bcc W(100)/NbC(100) by r²SCAN+rVV10 → interface separation energy 6.40 J/m², shortest nearest-neighbour distance across the interface 2.07 Å, ΔΦ (W relative to NbC) 0.491 eV
NdPt₂(100)/CdF₂(110) interface, coincidence cell 2 by r²SCAN+rVV10 with HSE06 band edges (remark: this method failed a lab check: a barrier's change between two metals on one substrate; 4f levels left out) → electron barrier height -0.136 eV, hole barrier height 5.36 eV
MgF₂(100)/Ag₂SiO₃(011) by r²SCAN+rVV10 → interface separation energy 0.753 J/m², shortest nearest-neighbour distance across the interface 2.12 Å, potential step due to the interface dipole 2.16 eV
Ni3Sn-type Ni₃Zr, compare: elements by PBEsol → PBEsol equilibrium volume 12.62 A^3/atom, energy of formation ΔE_f (GGA-PBEsol) -0.493 eV/atom [experimental value: volume 13.13 Å³/atom (diffraction)]
C2/m Ni3Sn4(001) on Pm-3m BaZrO3(100), fit 2 by r²SCAN+rVV10 (remark: this method failed a lab check: work of separation) → interface separation energy 1.29 J/m²
InₓAl₁₋ₓAs (x = 0.75)/In₀.₁₈₇₅Al₀.₈₁₂₅As₀.₂₅Sb₀.₇₅ heterojunction on GaSb(001) by HSE06 + spin-orbit coupling → barrier height for electrons going from In₀.₇₅Al₀.₂₅As to In₀.₁₈₇₅Al₀.₈₁₂₅As₀.₂₅Sb₀.₇₅ 1.03 eV, barrier height for holes going from In₀.₇₅Al₀.₂₅As to In₀.₁₈₇₅Al₀.₈₁₂₅As₀.₂₅Sb₀.₇₅ -0.203 eV, theoretical bandgap of In₀.₇₅Al₀.₂₅As 0.631 eV, theoretical bandgap of In₀.₁₈₇₅Al₀.₈₁₂₅As₀.₂₅Sb₀.₇₅ 1.46 eV
Cd₆F₁₁Pb₂Te₅Tl₅ (space group P4̄m2), without spin polarization by r²SCAN+rVV10 → mean atomic volume 24.0 A^3/atom
SrMoO₄(001)/Sb₂S₃(100) interface by r²SCAN+rVV10 with HSE06 band edges → barrier height for holes going from SrMoO₄ to Sb₂S₃ -2.45 eV, barrier height for electrons going from Sb₂S₃ to SrMoO₄ 0.948 eV
Au(111)/CaWO₄(101), coincidence cell 2 by r²SCAN+rVV10 (remark: this method failed a lab check: work of separation) → interface separation energy 0.576 J/m²
CaF₂(110)/NdGaO₃(100) by r²SCAN+rVV10 → interface separation energy 1.23 J/m², shortest nearest-neighbour distance across the interface 2.29 Å, potential step due to the interface dipole -1.26 eV
TiO₂(101) (anatase type) covered by V(110) by r²SCAN+rVV10 → interfacial spacing d 1.35 Å
C₄Nb₁₀P₇SnTa₂ (space group P6̄m2) by r²SCAN → signed distance to the hull of all other phases (positive above) 14 meV/atom, atomization energy per atom 6.64 eV/atom, DOS(E_F) 0.34 per eV per atom
Y₃C₅ (yttrium carbide) (space group P4/mmm) by r²SCAN → lattice-mismatch strain for the best symmetry-conserving match to a diamond(001) substrate 1.6 %, minimum matching area A_min on diamond(001) for a misfit tolerance of 2% 13 Å², misfit strain for the best simple symmetry-preserving match to diamond(001) 1.6 %, lattice-mismatch strain for the best simple fit to a diamond(001) substrate 1.6 %
Ta4Ni2O (space group Fd-3m) by r²SCAN → shear modulus of elasticity 115 GPa, E-modulus 299 GPa
HfSi₃ on top of a-Al₂O₃ by r²SCAN (remark: a learned potential made the glass; this method failed a lab check: effective work function on HfO₂) → effective metal work function 4.02 eV
Im-3m W(110) on P63mc MoN(10-11) by r²SCAN+rVV10 → interface separation energy 5.10 J/m², shortest nearest-neighbour distance across the interface 2.00 Å, ΔΦ (W relative to MoN) 1.11 eV